As measured, PuS (Fm-3m) has a formation enthalpy of -105 kcal/mol, or -2.2766 eV/atom (298 K). CsCl-type plutonium monosulphide was studied in PBEsol, where its formation energy per atom equals -1.7 eV/atom.
Measurements on Hg3Bi2S2Cl8 (C2/m) find a = 12.938, b = 7.383, c = 9.261 Å (on the paper's own axes). Measurements on unstrained Hg3Bi2S2Cl8 (monoclinic) find a density of 5.744 g/cm³ (X-ray density). Within r2SCAN+D3(BJ), monoclinic Hg3Bi2S2Cl8 [C2/m] ((100)-plane biaxial strain: +1.6%) is found to have a lattice parameter a of 12.93 Å, a b of 7.545 Å, a cell parameter along the c axis of 9.439 Å, a ρ of 5.576 g/cm^3, a ⟨d_NN⟩ of 2.594 Å and a minimum first-shell coordination distance d_min of Hg of 2.398 Å.
B2 MoW was studied in LDA, where its cell volume per atom equals 15 Å³ per atom.
Within LDA, trigonal Al2SeS [P-3m1] is found to have a lowest optical-branch frequency at the BZ center (negative for an imaginary mode) of 23.12 cm-1.